Task: estimate the HSE result for Pb2GaNbO6 in Amm2.
Answer: theoretical smallest direct gap 3.102 eV

Task: estimate the CHGNet 0.3.0 (machine-learned potential) result for PbCo2TiO6 in R3.
Answer: lowest optical phonon at the zone centre (negative if imaginary) 57.38 cm⁻¹

Task: estimate the GGA-PBEsol result for Ca2ScNbO6 in P4/mmm.
Answer: volume 13 Å³ per atom

Task: estimate the PET-OMat-S (machine-learned potential) result for YScInN3 in P3m1 (-1.6% biaxial strain in the (10-10) plane).
Answer: energy relative to the unstrained cell 7.260 meV/atom and mean in-plane stress, positive in tension -5.725 GPa

Task: estimate the DFT-LDA result for ordered Al0.5In1.5O3 in R32 (R3-ordered, unlike-pair fraction 38%).
Answer: formation energy -2.3 eV per atom

Task: estimate the GGA-PBEsol result for Pd2PSb2Br in P21.
Answer: formation energy -0.3 eV per atom

Q: What does GGA-PBE give for GeSiCSn in P3m1?
A: The formation energy is 0.4 eV per atom.

Task: estimate the GGA-PBEsol result for tetragonal perovskite PbTiO3 (10 GPa).
Answer: lattice constant a 3.850 Å, density 8.697 g/cm³, mean distance to the nearest neighbour 2.020 Å, shortest distance from Pb to its first shell of neighbours 2.575 Å and longest distance from Pb to its first shell of neighbours 2.729 Å
When PbTiO3 (P4mm) at ambient pressure is measured, the density is 7.78 g/cm³ (ceramic). When PbTiO3 (tetragonal, P4mm) at ambient pressure is measured, a = 3.905, c = 4.152 Å (298 K).

Task: estimate the PBE+D3(BJ) result for InGaS2 in P-6m2.
Answer: lowest optical phonon at the zone centre (negative if imaginary) 26.36 cm⁻¹

Task: estimate the GLLB-SC result for WMoS3Se in P3m1 ((0001)-plane biaxial strain: -0.8%).
Answer: theoretical smallest direct gap 1.116 eV

Task: estimate the GGA-PBEsol result for GaAl7As4Sb4 in Cm.
Answer: lattice constant a 28.39 Å, lattice constant b 4.179 Å, lattice constant c 7.223 Å, density 4.187 g/cm³, mean distance to the nearest neighbour 2.517 Å and β of the conventional cell 104.6 °

Q: What does HSE06@PBE give for Al3P2As in Imm2 (uniaxial strain ∥ [001]: -2.25%, transverse dimensions constant)?
A: The theoretical band gap is 2.0 eV.

Q: What does PET-MAD-S 1.6 (machine-learned potential) give for In2Ga2P3As in Pmm2?
A: The volume is 24 Å³ per atom.

Q: What does r²SCAN give for HfTi3Si2Ge2 in Pm (-0.75% biaxial strain in the (001) plane)?
A: The longest distance from Ge to its first shell of neighbours is 2.989 Å and the strain normal to the (001) plane is 0.671 %.

Task: estimate the GGA-PBEsol result for Ge2N2O in Cmc21 ((001)-plane biaxial strain: -0.8%).
Answer: volume 14 Å³ per atom
As measured, unstrained Ge2N2O (Cmc21) has a volume of 13.68 Å³/atom (diffraction).

Q: What does MACE-MPA-0 (machine-learned potential) give for MnFePtNi9 in P3m1?
A: The shear modulus (Hill average) is 94.07 GPa, the Young's modulus (Hill average) is 244.9 GPa, the elastic constant C11 is 360.3 GPa, the elastic constant C12 is 145.8 GPa, the elastic constant C13 is 118.7 GPa and the elastic constant C33 is 367.7 GPa.

Task: estimate the HSE06@PBE result for ordered Ge0.125Si0.875 in Amm2.
Answer: theoretical smallest direct gap 1.198 eV

Task: estimate the non-SCC DFTB (tight binding) result for SiO2 in I41/amd (+1.5% biaxial strain in the (100) plane).
Answer: energy relative to the unstrained cell 6.444 meV/atom and mean in-plane stress, positive in tension 8.193 GPa

Task: estimate the r²SCAN result for Cd4GeSiO8 in I-4.
Answer: mean electron effective mass 0.28 electron masses

Task: estimate the GGA-PBEsol result for CuInW2O8 in C2/c ((100)-plane biaxial strain: +2.4%).
Answer: theoretical band gap 0.7 eV

Q: What does SevenNet-0 (machine-learned potential) give for KScTi2O6 in Pmm2?
A: The volume is 13 Å³ per atom.

Task: estimate the HSE06@PBE result for Mg4GeSiO8 in P3m1 (+1.5% biaxial strain in the (0001) plane).
Answer: theoretical smallest direct gap 5.505 eV

Task: estimate the DFT-LDA result for ReWS2Se2 in P-6m2 (+1% [1-100] uniaxial strain).
Answer: density of states at the Fermi level 0.410 states/eV per atom

Q: What does SCAN give for Ti2Nb2VN5 in I4mm (-1% biaxial strain in the (100) plane)?
A: The theoretical band gap is 0.0 eV.